GeN in Pnnm
functional: DFT-PBEsol
remark: without LO-TO splitting
highest zone-center phonon frequency: 841 cm⁻¹

Rb2LaScS4 in P2/m
functional: mBEEF
calculated smallest direct gap: 2.686 eV

Zr2CO in R-3m, ε_[0001] = +1%, uniaxial
functional: OFR2
calculated band gap: 0.00 eV

ZrTi2Si6 in C222
functional: DFT-r2SCAN
volume: 14.9 Å³ per atom

FeNi3B2 in Fmm2
functional: DFT-r2SCAN
remark: not the ground state
lattice constant a: 4.164 Å
lattice constant b: 7.189 Å
lattice constant c: 6.999 Å
density: 8.038 g/cm³
mean distance to the nearest neighbour: 2.119 Å

Mg2YPd2 in I4/mmm, on the lattice of Mg2YNi2
functional: DFT-PBEsol
remark: without LO-TO splitting
highest zone-center phonon frequency: 380 cm⁻¹

SrAu2Si2 in I4/mmm
functional: PET-OMat-S (machine-learned potential)
volume: 20.3 Å³ per atom
experiment: volume = 19.36 Å³/atom (diffraction)

BaAuIn in P-6m2, in the unit cell of BaPdIn
functional: r²SCAN+rVV10
density of states within about 0.2 eV of the Fermi level: 0.630 states/eV per atom
mean Fermi velocity: 5.715 10⁵ m/s

Rh3P3I4Cl2 in Cm
functional: DFT (LDA)
shear modulus (Hill average): 15.93 GPa
Young's modulus (Hill average): 42.30 GPa
highest zone-centre vibration of the computed cell: 536.6 cm⁻¹
energy of mixing from RhPCl2 and RhPI2 in the P3m1 structure: -1.725 meV/atom
Poisson's ratio (Hill average): 0.328

CuTi2As3 in P-4m2
functional: rSCAN
formation energy: -0.62 eV per atom

Cd2MgSTe2 in I-4m2
functional: DFT-r2SCAN
hole mass (harmonic mean over directions): 0.352 m_e

CsRbTl2Hg2S4 in P2, (001)-plane biaxial strain: -0.5%
functional: Hartree-Fock
calculated smallest direct gap: 7.210 eV

PtZn2 in I4/mmm
functional: SCAN
density of states within about 0.2 eV of the Fermi level: 0.319 states/eV per atom
mean Fermi velocity: 8.077 10⁵ m/s

AlBAs2 in P-4m2, +1.6% strain along [001], no Poisson relaxation
functional: DFT-PBEsol
energy relative to the unstrained cell: 2.623 meV/atom
uniaxial stress, positive in tension: 2.952 GPa

Ni3PdAg in C2/c
functional: DFT (LDA)
net magnetic moment: 0.39 μB per atom

CdCN2 in I-42d
functional: PET-OMat-S (machine-learned potential)
shear modulus (Hill average): 7.90 GPa
Young's modulus (Hill average): 22.44 GPa
elastic constant C11: 44.36 GPa
elastic constant C12: 37.57 GPa
elastic constant C13: 55.62 GPa
elastic constant C33: 125.8 GPa

Sc3PtIn2 in P4/mmm
functional: DFT-HSE06
remark: without LO-TO splitting
highest zone-center phonon frequency: 253 cm⁻¹

W2V2SSe7 in P3m1
functional: r²SCAN+rVV10
net magnetic moment: 0.16 μB per atom

ZrBr4 in P2/c
functional: B3PW91
calculated band gap: 4.37 eV

Bi2Se2IBr in Pm, +2.4% strain along [001], no Poisson relaxation
functional: DFT (LDA)
lowest optical phonon at the zone centre (negative if imaginary): 39.00 cm⁻¹

SnSi3 in Pmmn, ε_[010] = -1.5%, uniaxial
functional: CAM-B3LYP
calculated band gap: 3.44 eV

Ni3PdSi8 in Pm-3m
functional: r²SCAN+rVV10
remark: doubtful: it includes the strain energy of another functional's geometry
formation energy: -0.29 eV per atom

orthorhombic PtSi in Pnma, +3% biaxial strain in the (100) plane, other dimensions held
functional: DFT-HSE06
density of states within about 0.2 eV of the Fermi level: 0.186 states/eV per atom
energy relative to the unstrained cell: 34.98 meV/atom
mean in-plane stress, positive in tension: 11.57 GPa

MgCd2PbSSe3 in Pm
functional: DFT-HSE06
calculated band gap: 1.21 eV